Simulation summary

wurtzite InSb in P63mc | BLYP | volume per atom: 39.2 Å3/atom [observed: InSb (F-43m): volume 33.85 Å³/atom (diffraction)]
ZrO2 (zirconia) in C2/m | SevenNet-0 (machine-learned potential) | volume per atom: 15.4 Å3/atom [observed: ZrO2 (P21/c): volume 11.70 Å³/atom (diffraction)]
Bi2 Ca1 Mg2 in P-3m1, ε_[11-20] = -1.5%, uniaxial | DFT (PBEsol) | volume per atom: 29.3 Å3/atom [observed: unstrained Bi2 Ca1 Mg2 (P-3m1): volume 29.76 Å³/atom (diffraction)]
Hf6TiC7 in R-3m | SevenNet-0 (machine-learned potential) | volume per atom: 12.3 Å3/atom
Pt4GeSi3 in Pm | MACE-MPA-0 (machine-learned potential) | volume per atom: 15.6 Å3/atom
Cd2Zn2S3Se in P3m1 | PBE+D3(BJ) | volume per atom: 22.7 Å3/atom
ordered TaMoS3.5Se0.5 in P3m1, biaxial ε_∥ = +1.5%, (0001) plane | PBE+D3(BJ) | volume per atom: 18.8 Å3/atom
Hf3VCN3 in Amm2, spins ferromagnetic | DFT (PBE) | volume per atom: 11.3 Å3/atom
Na2F3 in R-3c | WC (remark: doubtful: it relaxed to a cell whose proportions differ from the given one's by over 8%) | volume per atom: 14.9 Å3/atom
Co1 Mn1 Ni3 Pd3 in P4mm, ε_[001] = +1%, uniaxial | DFT (PBE) | volume per atom: 13.0 Å3/atom
As5 In6 N1 in P31m, biaxial ε_∥ = -1.2%, (0001) plane | GFN1-xTB (tight binding) | volume per atom: 25.2 Å3/atom
C2 Hf1 Si1 in P6_3mc | AM05 | volume per atom: 13.0 Å3/atom
Co2NiIn in I4/mmm, +2.4% biaxial strain in the (001) plane | DFT (PBE) | volume per atom: 13.3 Å3/atom
Ge1 Hf3 O8 in P-43m | DFT (PBEsol) | volume per atom: 10.5 Å3/atom
ordered ZrRuAs0.5P0.5 in P-6 | MACE-MPA-0 (machine-learned potential) | volume per atom: 16.0 Å3/atom
CdTe in P6422 | DFT (PBEsol) (remark: doubtful) | volume per atom: 30.4 Å3/atom [observed: CdTe (F-43m): volume 34.01 Å³/atom (diffraction)]
Au1 Ni7 in P4/mmm | DFT (PBE) | volume per atom: 11.8 Å3/atom
AlInGa2O6 in R3 | DFT (PBEsol) | volume per atom: 10.1 Å3/atom
ordered KTa0.5Nb0.5S3 in R3m, at 4 GPa | DFT (PBE) | volume per atom: 22.4 Å3/atom
ordered Sn0.75Si0.25 in P-4m2 | GFN1-xTB (tight binding) | volume per atom: 30.7 Å3/atom
Co3 Ru1 Si4 in R3, ε_[1-100] = -3%, uniaxial | DFT (PBEsol) | volume per atom: 11.1 Å3/atom
Cd5 Hg1 Se6 in Cm, ε_[100] = +2.4%, uniaxial | SevenNet-l3i5+D3(BJ) (machine-learned potential) | volume per atom: 29.1 Å3/atom
Bi1 Mg2 N4 Nb1 in I-4m2 | DFT (PBE) | volume per atom: 12.5 Å3/atom
Ge1 Si4 Sn1 in P-1, ε_[010] = -0.5%, uniaxial | DFT (PBEsol) | volume per atom: 22.4 Å3/atom
ordered Hf0.25Ti0.25Zr0.5O2 in I-42m, biaxial ε_∥ = +1%, (100) plane | PET-OMAD-S+D3(BJ) (machine-learned potential) | volume per atom: 10.8 Å3/atom
ordered In0.5Ga0.5BN2 in Pm | r2SCAN meta-GGA | volume per atom: 10.5 Å3/atom
Hg1 Ni1 Pb4 in I422 | PET-OMat-S (machine-learned potential) | volume per atom: 26.3 Å3/atom
Bi1 Cs1 O6 Ti2 in P4/mmm | DFT (PBE) | volume per atom: 12.8 Å3/atom
N2 O1 Ti2 in Cmc2_1, ε_[001] = -1%, uniaxial | SevenNet-0 (machine-learned potential) | volume per atom: 16.4 Å3/atom
Ti4Nb2C3N3 in Pm | SevenNet-l3i5 (machine-learned potential) | volume per atom: 10.4 Å3/atom
Cd6 S4 Se1 Te1 in R3 | DFT (PBEsol) | volume per atom: 26.5 Å3/atom
ordered GeS0.5Se0.25Te0.25 in C2/m | DFT (PBEsol) | volume per atom: 21.2 Å3/atom